First-principles data

When the (010) Ge2N2O surface (Cmc21) (11.7 Å thin film) is calculated with DFT (PBE), the ionization potential (IP) is 6.63 eV.

When a sheet of PtSSe (P-3m1) (3 layers) is calculated with PBE+D3(BJ) (remark: doubtful), the ionization potential (IP) is 5.37 eV.

When the (100) zirconium dioxide surface (P42/nmc) (9.0 Å thin film) is calculated with r2SCAN+rVV10, the ionization potential (IP) is 5.36 eV.

Experimentally, GaSe (P-6m2) has an ionisation energy of 5.4 eV (ultraviolet photoemission in ultrahigh vacuum). We ran HSE06@PBE on a free-standing 2D crystal of 2H epsilon-gallium selenide (1 layer thick) and found that its ionization potential (IP) is 6.28 eV.

We ran HSE03 on a sheet of SnSSe (P3m1) (2 layers) (remark: doubtful) and found that its ionization potential (IP) is 6.75 eV.

When the (010) surface of MgCdZnO3 (Cm) (6.6 Å film) is calculated with DFT (PBE), the ionization potential (IP) is 5.65 eV.

Experimentally, GeSe (orthorhombic layered, Pnma) has an ionisation energy of 5.48 eV (XPS). When a sheet of alpha-GeSe (Pnma) (3 layers) is calculated with rev-vdW-DF2, the ionization potential (IP) is 4.72 eV.

We ran DFT (PBE) on a slab model of the (110) surface of gallium antimonide (thickness ≈ 13 Å, P substituted for the outermost Sb) and found that its ionization potential (IP) is 4.68 eV.

Measurements on GaS (P63/mmc) find an ionisation energy of 6.5 eV (ultraviolet photoemission in ultrahigh vacuum). When a free-standing 2D crystal of 2H-gallium(II) sulfide (2L) is calculated with PBE+rVV10L, the ionization potential (IP) is 6.00 eV.

When the (100) InGa2PAs2 surface (Imm2) (6.1 Å thin film) is calculated with DFT (r2SCAN), the ionization potential (IP) is 5.37 eV.

When the (100) surface of HfTiO4 (Pmn21) (3.9 Å film) is calculated with DFT (PBEsol), the ionization potential (IP) is 7.62 eV.

We ran PBE+D4 on the (11-20) surface of Al5P2As3 (R3m) (4.0 Å film) and found that its ionization potential (IP) is 5.77 eV.

When a free-standing 2D crystal of TiPI (P3m1) (1 layer thick) is calculated with hybrid DFT (HSE06) (remark: doubtful), the ionization potential (IP) is 5.06 eV.

When the (11-20) CsCrS2 surface (R-3m) (5.5 Å thin film) is calculated with hybrid DFT (HSE06) (remark: doubtful: the run may have ended in a false, metastable or unconverged electronic or spin state), the ionization potential (IP) is 3.67 eV.

We ran DFT (PBEsol) on the (11-20) ZnSnPAs surface (R3m) (4.1 Å thin film) and found that its ionization potential (IP) is 5.35 eV.

We ran DFT (PBEsol) on the (11-20) ordered Cd0.5Zn0.5Se surface (P3m1) (4.1 Å thin film) and found that its ionization potential (IP) is 5.98 eV.

We ran DFT (LDA) on a free-standing 2D crystal of Cd2AsPSe6 (R3) (1 layer thick) (remark: doubtful) and found that its ionization potential (IP) is 6.02 eV.

We ran DFT (PBEsol) on a free-standing 2D crystal of Sc6Se3Te2S4 (remark: doubtful) and found that its ionization potential (IP) is 6.09 eV.

As measured, GaAs (phase not stated) has an ionisation energy of 5.47 eV (photothreshold). We ran HSE06@PBE on the (10-10) surface of wurtzite GaAs (P63mc) (3.5 Å film) and found that its ionization potential (IP) is 5.69 eV.

When the (001) gallium niobate surface (C2/m) (12.6 Å thin film) is calculated with HSE06@PBE, the ionization potential (IP) is 8.10 eV.

We ran DFT (LDA) on the (10-10) surface of Ge3Si (P63mc) (13.7 Å film, hydrogen-capped) and found that its ionization potential (IP) is 4.39 eV.

We ran DFT (PBEsol) on the (010) cadmium antimonide surface (Pbca) (4.1 Å thin film) and found that its ionization potential (IP) is 4.52 eV.

We ran PBE+D3(BJ) on the (11-20) surface of Ga2PAs (P3m1) (3.9 Å film) and found that its ionization potential (IP) is 5.55 eV.

We ran PBE+D3 on the (110) thortveitite-type magnesium pyroarsenate surface (10.4 Å thin film) and found that its ionization potential (IP) is 7.30 eV.